Calculated properties

Q: What does hybrid DFT (HSE06) give for Cu2InAlS2Se2 (C2)?
A: The cell length a is 7.880 angstrom, the b-axis length is 11.11 angstrom, the lattice constant c is 5.592 angstrom, the calculated density is 4.705 g/cc, the nearest-neighbor distance averaged over all atoms is 2.351 angstrom and the conventional unit-cell parameter β is 134.9 °.

Q: What does DFT (r2SCAN) give for SrPb2SnTe4 (No. 123)?
A: The cell length a is 4.620 angstrom, the lattice constant c is 13.17 angstrom, the calculated density is 6.681 g/cc and the nearest-neighbor distance averaged over all atoms is 3.237 angstrom.

Q: What does DFT (r2SCAN) give for TaNi5 (No. 65) (ε_biax = -0.75% in the (001) plane)?
A: The cell length a is 3.569 angstrom, the b-axis length is 10.52 angstrom, the lattice constant c is 3.647 angstrom, the calculated density is 11.50 g/cc, the nearest-neighbor distance averaged over all atoms is 2.484 angstrom and the shortest bond length from Ta to its first coordination sphere is 2.508 angstrom.

Q: What does DFT (PBEsol) give for full-Heusler MnFe2Si?
A: The cell length a is 5.520 angstrom, the calculated density is 7.691 g/cc and the nearest-neighbor distance averaged over all atoms is 2.390 angstrom.
Experimentally, MnFe2Si (Fm-3m) has a = 5.669 Å (X-ray diffraction).